DFT results

| formula | space group | functional | result | measured |
|---|---|---|---|---|
| Nd3GdAl4O12 | Pm | Boltzmann equation in r2SCAN | wave-like tunneling fraction of the lattice thermal conductivity at 300 K from the Boltzmann transport equation with r2SCAN 12.70 %; mean phonon Γ/ω (r2SCAN, 300 K) 2.2 % | - |
| hexagonal BaZnOTe | P6_3mc, hexagonal | Boltzmann equation in r2SCAN | wave-like tunneling fraction of the lattice thermal conductivity at 300 K from the Boltzmann transport equation with r2SCAN 1.30 %; lattice thermal conductivity anisotropy ratio κ_max/κ_min at 300 K (BTE, r2SCAN) 2.38; lattice contribution to the thermal conductivity along the least conducting axis at 300 K, calculated by solving the BTE with the r²SCAN functional 2.25 W m-1 K-1; average relative linewidth ⟨Γ/ω⟩ at 300 K from the r2SCAN phonon Boltzmann equation 2.04 %; average κL (r2SCAN, 300 K) 4.3 W m-1 K-1 | - |
| monoclinic Cu2ZnSiTeSe3 | Cm, monoclinic | Boltzmann equation in r2SCAN | wave-like tunneling fraction of the lattice thermal conductivity at 300 K from the Boltzmann transport equation with r2SCAN 2.03 %; lattice thermal conductivity anisotropy ratio κ_max/κ_min at 300 K (BTE, r2SCAN) 1.14; lattice contribution to the thermal conductivity along the least conducting axis at 300 K, calculated by solving the BTE with the r²SCAN functional 5.02 W m-1 K-1; average relative linewidth ⟨Γ/ω⟩ at 300 K from the r2SCAN phonon Boltzmann equation 2.07 %; BTE-calculated mean phonon thermal conductivity κph at 300 K using the r²SCAN functional 5.31 W m-1 K-1; isotropically averaged lattice contribution to the thermal conductivity for a crystallite size of 20 nm at 300 K (DFT, r2SCAN) 1.32 W m-1 K-1 | - |
| orthorhombic ZrAsS | Immm, orthorhombic | Boltzmann equation in r2SCAN+rVV10 | wave-like tunneling fraction of the lattice thermal conductivity at 300 K from the Boltzmann transport equation with r2SCAN 0.69 %; average relative linewidth ⟨Γ/ω⟩ at 300 K from the r2SCAN phonon Boltzmann equation 0.49 % | - |
| rhombohedral bismuth telluride Bi8Te3 | R-3m, rhombohedral | Boltzmann equation in r2SCAN+rVV10 | wave-like tunneling fraction of the lattice thermal conductivity at 300 K from the Boltzmann transport equation with r2SCAN 9.00 %; average relative linewidth ⟨Γ/ω⟩ at 300 K from the r2SCAN phonon Boltzmann equation 1.40 % | - |
| ScSe2 | C2/m | Boltzmann equation in r2SCAN | wave-like tunneling fraction of the lattice thermal conductivity at 300 K from the Boltzmann transport equation with r2SCAN 2.21 %; κph anisotropy (most conductive over least conductive direction) at T = 300 K in r2SCAN 2.73; lowest directional κL at 300 K (r2SCAN) 2.80 W m-1 K-1; mean phonon Γ/ω (r2SCAN, 300 K) 1.5 %; BTE-calculated mean phonon thermal conductivity κph at 300 K using the r²SCAN functional 5.76 W m-1 K-1 | - |
| monoclinic silver magnesium gallium selenide AgMgGaSe3 | Cm, monoclinic | Boltzmann equation in r2SCAN+rVV10 | wave-like tunneling fraction of the lattice thermal conductivity at 300 K from the Boltzmann transport equation with r2SCAN 6.67 %; lattice thermal conductivity anisotropy ratio κ_max/κ_min at 300 K (BTE, r2SCAN) 1.92; lattice contribution to the thermal conductivity along the least conducting axis at 300 K, calculated by solving the BTE with the r²SCAN functional 1.06 W m-1 K-1; average relative linewidth ⟨Γ/ω⟩ at 300 K from the r2SCAN phonon Boltzmann equation 3.62 %; BTE-calculated mean phonon thermal conductivity κph at 300 K using the r²SCAN functional 1.47 W m-1 K-1; r²SCAN+rVV10 κl,avg at T = 300 K and grain size d = 20 nm 0.795 W m-1 K-1 | - |
| tetragonal mercury beryllium sulfide HgBeS2 | I-42d, tetragonal | Boltzmann equation in r2SCAN | wave-like tunneling fraction of the lattice thermal conductivity at 300 K from the Boltzmann transport equation with r2SCAN 10.00 %; lattice thermal conductivity anisotropy ratio κ_max/κ_min at 300 K (BTE, r2SCAN) 1.19; lattice contribution to the thermal conductivity along the least conducting axis at 300 K, calculated by solving the BTE with the r²SCAN functional 1.80 W m-1 K-1; average relative linewidth ⟨Γ/ω⟩ at 300 K from the r2SCAN phonon Boltzmann equation 3.00 %; average κL (r2SCAN, 300 K) 2.04 W m-1 K-1 | - |
| palmierite-type Ba3V2O8 | - | Boltzmann equation in r2SCAN+rVV10 | wave-like tunneling fraction of the lattice thermal conductivity at 300 K from the Boltzmann transport equation with r2SCAN 27.56 %; lattice thermal conductivity anisotropy ratio κ_max/κ_min at 300 K (BTE, r2SCAN) 1.07; vdW-corrected r2SCAN phonon thermal conductivity κph in the direction of poorest heat conduction at 300 K 1.15 W m-1 K-1; average relative linewidth ⟨Γ/ω⟩ at 300 K from the r2SCAN phonon Boltzmann equation 6.24 %; BTE-calculated mean phonon thermal conductivity κph at 300 K using the r²SCAN functional 1.18 W m-1 K-1 | - |
| orthorhombic potassium sulfide K2S3 | Cmc2_1, orthorhombic | Boltzmann equation in r2SCAN | wave-like tunneling fraction of the lattice thermal conductivity at 300 K from the Boltzmann transport equation with r2SCAN 19.12 %; lattice thermal conductivity anisotropy ratio κ_max/κ_min at 300 K (BTE, r2SCAN) 1.24; lowest directional κL at 300 K (r2SCAN) 0.80 W m-1 K-1; average relative linewidth ⟨Γ/ω⟩ at 300 K from the r2SCAN phonon Boltzmann equation 4.58 %; BTE-calculated mean phonon thermal conductivity κph at 300 K using the r²SCAN functional 0.92 W m-1 K-1 | - |
| monoclinic ordered ZnSnAs0.5P1.5 | C2, monoclinic | Boltzmann equation in r2SCAN | wave-like tunneling fraction of the lattice thermal conductivity at 300 K from the Boltzmann transport equation with r2SCAN 0.27 %; lattice thermal conductivity anisotropy ratio κ_max/κ_min at 300 K (BTE, r2SCAN) 1.11; lattice contribution to the thermal conductivity along the least conducting axis at 300 K, calculated by solving the BTE with the r²SCAN functional 24.44 W m-1 K-1; average relative linewidth ⟨Γ/ω⟩ at 300 K from the r2SCAN phonon Boltzmann equation 0.62 %; average κL (r2SCAN, 300 K) 25.6 W m-1 K-1 | ZnSnAs0.5P1.5 (alloy, I-42d): thermal conductivity 2.2 W/(m K) (300 K, flash thermal diffusivity) |
| Ag2CdGeTe4 | I-4 | Boltzmann equation in r2SCAN+rVV10 | wave-like tunneling fraction of the lattice thermal conductivity at 300 K from the Boltzmann transport equation with r2SCAN 11.76 %; lattice thermal conductivity anisotropy ratio κ_max/κ_min at 300 K (BTE, r2SCAN) 1.07; lattice contribution to the thermal conductivity along the least conducting axis at 300 K, calculated by solving the BTE with the r²SCAN functional 0.80 W m-1 K-1; mean relative phonon linewidth at 300 K (dispersion-corrected r2SCAN) 5.4 %; BTE-calculated mean phonon thermal conductivity κph at 300 K using the r²SCAN functional 0.83 W m-1 K-1 | - |